Calculated properties

r2SCAN meta-GGA predicts that AgBiOTe (P4/nmm) (+2.25% shear strain between [001] and [110]) has an E_strained − E_unstrained of 0.718 meV per atom.

WC gives Ge2C (I-4m2) a volume per atom of 15.1 Å³ per atom.

DFT (PBEsol) gives CuAg2Sn (I4/mmm, tetragonal) a ΔH_f of 0.04 eV per atom.

r2SCAN+rVV10+SOC predicts that Hf4NbVC6 (C2/m, monoclinic) has a volume per atom of 11.6 Å³ per atom.

r2SCAN meta-GGA predicts that ordered Sc0.5In0.25Al0.25N (Cmmm, orthorhombic) (remark: without LO-TO splitting) has a highest optical phonon frequency at Γ of 676 cm⁻¹.

vdW-DF-cx gives LiHfIrGe (F-43m) a volume per atom of 15.1 Å³ per atom.

Experiment gives TiIr (P4/mmm) a volume of 14.74 Å³/atom (diffraction). MACE-MPA-0 (machine-learned potential) predicts that TiIr (Cmmm, orthorhombic) has a volume per atom of 14.9 Å³ per atom.

HSE06+BSE predicts that Na2HPS4 (P1, triclinic) has an exciton binding energy (lowest direct state) of 0.938 eV and an index of refraction at 589 nm (excitons included) of 2.135.